Simulation summary

Calculations on KNb7O9 (P4/mmm) with phonons alone in r2SCAN, at 300 K yield a mean free path of electrons at 300 K in r2SCAN, with any correction for spin-orbit coupling of 7.3 nm and a phonon-limited resistivity at 300 K of 41.20 μΩ cm.

Calculations on Cu2HgSiS4 (Pmn21) with an optimally tuned hybrid (PBE-based) yield a tuned share of exact exchange at short range of 26.8 % and a spread of the Wannier function that it's tuned on of 0.63 Å².

Calculations on benitoite-type BaSi4O9 (temperature: 300) with Boltzmann equation in PET-MAD, on a structure that the potential relaxed and DFT didn't yield a share of the lattice thermal conductivity that is tunnelling between modes at 300 K by the Boltzmann equation in a learned potential of 11.38 %, a share of the heat-carrying phonons' scattering that is by four-phonon collisions at 300 K by the Boltzmann equation in a learned potential of 4.3 %, a free path beyond which half of the heat is carried at 300 K by the Boltzmann equation in a learned potential of 9.7 nm, a lattice thermal conductivity along a at 300 K by the Boltzmann equation in a learned potential of 3.58 W/(m K), a lattice thermal conductivity along b at 300 K by the Boltzmann equation in a learned potential of 3.58 W/(m K) and a lattice thermal conductivity along c at 300 K by the Boltzmann equation in a learned potential of 8.70 W/(m K).

With r2SCAN meta-GGA, we obtain for Ca3PbSe4 (R-3m) a density of 4.94 g/cm³, an energy above competing phases of 13 meV/atom and a cohesive energy of 4.30 eV/atom.

With r2SCAN meta-GGA, we obtain for Y2Fe2Si2C (C2/m) a volume of 16 Å³ per atom.

Calculations on Nb5Cu4Si4 (I4/m) with r2SCAN meta-GGA yield a volume of 14 Å³ per atom. In experiments on it, the volume is 14.38 Å³/atom (diffraction).

With r2SCAN, Reuss's bound at 300 K, we obtain for clathrate-I Ba4Au3Si20 a Reuss bulk modulus at 300 K by r2SCAN of 81.6 GPa.

Calculations on Na5AsSe4Br2 (Amm2) (gap: G0W0) with the Bethe-Salpeter equation (on r2SCAN's bands) yield a binding energy of the lowest singlet exciton by the Bethe-Salpeter equation of 0.957 eV, a height of the first bright exciton above the lowest singlet of 829 meV, a separation of the lowest singlet from the first that isn't dark of 642 meV, a total oscillator strength of the first bright exciton of 0.20 per nm³, a best-polarised oscillator strength of the first bright exciton of 0.6 per nm³ and a height of the lowest singlet exciton above the lowest triplet of 265.3 meV.

Calculations on TaNiP2 (Pnma) with r2SCAN meta-GGA yield a shear modulus of 110 GPa and a Young's modulus of 278 GPa.

With Boltzmann equation in the hybrid HSE06, we obtain for Hf2(CN2)N2 (P-3m1) (temperature: 300) a mean lattice thermal conductivity at 300 K by the Boltzmann equation in HSE06 of 3.31 W/(m K), a lattice thermal conductivity in its worst direction at 300 K by the Boltzmann equation in HSE06 of 3.30 W/(m K), a ratio of the best direction's lattice thermal conductivity to the worst's at 300 K by the Boltzmann equation in HSE06 of 1.00, a mean width of the phonons, as a share of their frequency, at 300 K by the Boltzmann equation in HSE06 of 4.34 % and a share of the lattice thermal conductivity that is tunnelling between modes at 300 K by the Boltzmann equation in HSE06 of 8.77 %.

Calculations on the (001) surface of HfTa3Si2 (Fmm2) with r2SCAN meta-GGA yield a surface energy of 3.0 J/m².

With r2SCAN meta-GGA, we obtain for Sc2HfN3 (C2/m) a theoretical band gap of 0.0 eV.

With r2SCAN meta-GGA, we obtain for the (101) surface of Sm2Ir2Cu (Immm) a surface energy of 1.4 J/m².

With r2SCAN meta-GGA, we obtain for VMo5B4 (P4/m) a shear modulus of 198 GPa and a Young's modulus of 491 GPa.

With r2SCAN+rVV10, we obtain for YAgTe2 (P-421m) a density of 6.40 g/cm³, an energy above competing phases of 2 meV/atom and a cohesive energy of 4.21 eV/atom. In the lab, it shows a density of 6.45 g/cm³ (tetragonal, AgGdTe2 type, X-ray).

With r2SCAN+rVV10, we obtain for a (001) slab of Tb5Ni2Sb (I4/mcm) (spin-restricted) a surface energy of 1.1 J/m².